According to SG4, Rh5Ni (P4/mmm) (at 4 GPa) has a DOS within ~0.2 eV of EF of 1.414 states/eV per atom.

At the r2SCAN level, Ti5WCu2 (I4/mmm) shows a ρ of 7.441 g/cm^3, an average nearest-neighbor distance of 2.696 angstrom, a unit cell dimension a of 4.422 angstrom, a lattice parameter c of 12.56 angstrom and a mean distance d_avg of the 14 nearest atoms from the Cu site of 2.882 angstrom.

According to LDA, CaMgZn2Al (I-4m2) has a DOS within ~0.2 eV of EF of 0.500 states/eV per atom.

According to BEEF-vdW, Ta2NbN3 (Cm) has a DOS within ~0.2 eV of EF of 0.043 states/eV per atom.

According to HISS, stannite CZGeS (I-42m) (+1.6% uniaxial deformation along [001]) has a lowest Γ-point phonon frequency excluding acoustic modes (imaginary reported as negative) of 86.82 cm-1.

According to LDA+SOC, ZrZn (Pm-3m) has a volume per atom of 17 A^3/atom. In experiments on it, the volume is 18.56 Å³/atom (diffraction).

According to HISS, BaSrMg4Ag6 (P6/mmm) ((10-10)-plane biaxial strain: +4.5%, cell clamped out of plane) has a calculated bandgap energy of 0.0 eV.

At the r2SCAN+rVV10 level, Y2Zn2NiPtGe4 (C222) shows a DOS within ~0.4 eV of EF of 0.215 states/eV per atom and a formation energy referenced to the I-4m2 phases of YZnNiGe2 and YZnPtGe2 of -5.149 meV per atom.